Simulation summary

We ran SevenNet-0 (machine-learned potential) on tetragonal ScPtNiGe2 (I-4m2) and found that its cell volume per atom is 17 Å^3/atom.
When RbIn2TiCl6 (R3) (-0.75% biaxial strain in the (0001) plane) is calculated with MACE-MPA-0 (machine-learned potential), the cell volume per atom is 33 Å^3/atom.
When trigonal LaYCN2O2 (P3m1) is calculated with LAK, the cell volume per atom is 16 Å^3/atom.
We ran HSE06+D3 on InS (P63/mmc) (at 4 GPa) and found that its cell volume per atom is 24 Å^3/atom. In experiments on InS (Pnnm) at ambient pressure, the volume is 23.29 Å³/atom (diffraction).
We ran HSE06 hybrid DFT on trigonal Pt2NiAuAl6 (P3m1) and found that its cell volume per atom is 16 Å^3/atom.
When triclinic C4H12F4O2Se2Sn2 (P-1) is calculated with PET-OMat-S+D3(BJ) (machine-learned potential), the cell volume per atom is 12 Å^3/atom.
We ran DFT (PBEsol) on LiMgCu12Al2 (Imm2) and found that its cell volume per atom is 12 Å^3/atom.
When tetragonal Ni4Ag5 (I4/mmm) is calculated with DFT (PBEsol), the cell volume per atom is 14 Å^3/atom.
We ran r2SCAN meta-GGA on tetragonal MgZnSiAl2 (I4mm) and found that its cell volume per atom is 18 Å^3/atom.
We ran HSE06 hybrid DFT on cubic TaHfW2 (Fm-3m) and found that its cell volume per atom is 17 Å^3/atom.
We ran EAM (force field) on tetragonal TaPt2Ni (I4/mmm) (under uniaxial strain of +3% in the [001] direction) (remark: doubtful: it relaxed to a cell whose proportions differ from the given one's by over 8%) and found that its cell volume per atom is 15 Å^3/atom.
When hexagonal Pt2Si (P63/mmc) is calculated with DFT (PBEsol), the cell volume per atom is 15 Å^3/atom. As measured, Pt2Si (I4/mmm) has a volume of 15.49 Å³/atom (diffraction).
When C18H12N4 (P-1) (at 1 GPa) is calculated with rVV10, the cell volume per atom is 10 Å^3/atom. In experiments on C18H12N4 (P-1) at ambient pressure, the volume is 11.19 Å³/atom (295 K, diffraction).
When tetragonal Y2NbVO8 (I-4m2) (+0.5% isotropic strain within the (110) plane) is calculated with r2SCAN meta-GGA, the cell volume per atom is 14 Å^3/atom.
We ran r2SCAN meta-GGA on Ti4VGe3 (I4/mcm) (+2.4% uniaxial strain along [110]) and found that its cell volume per atom is 16 Å^3/atom.
When orthorhombic Co3Pt2PdNi2 (Pmmm) (under uniaxial strain of -1.2% in the [001] direction) is calculated with DFT (PBEsol), the cell volume per atom is 12 Å^3/atom.
When trigonal CoNiCl6 (P-31m) is calculated with rev-vdW-DF2, the cell volume per atom is 21 Å^3/atom.
When triclinic Sr3Au2Sn3Pb (P-1) (P1-ordered, unlike-pair fraction 0%) is calculated with r2SCAN meta-GGA (remark: doubtful: the cell's symmetry or starting geometry may have kept it from a lower structure), the cell volume per atom is 29 Å^3/atom.
When rhombohedral HfNbSnS6 (R3) is calculated with rVV10, the cell volume per atom is 23 Å^3/atom.
When tetragonal Ta3B2 (P4/mbm) (under uniaxial strain of +1% in the [100] direction) is calculated with DFT (PBEsol), the cell volume per atom is 12 Å^3/atom.
We ran r2SCAN+rVV10 on hexagonal Ge2Bi2Te5 (P-3m1) (-1.6% biaxial strain in the (0001) plane) and found that its cell volume per atom is 31 Å^3/atom.
When cubic NbNi5 (F-43m) (P = 3 GPa) is calculated with DFT (PBEsol), the cell volume per atom is 11 Å^3/atom.
When orthorhombic Al2PSb (Fdd2) (ordered variant in I-42d) is calculated with HSE06 hybrid DFT, the cell volume per atom is 24 Å^3/atom.
When Ru2Ge (P63/mmc) is calculated with DFT (PBEsol), the cell volume per atom is 14 Å^3/atom.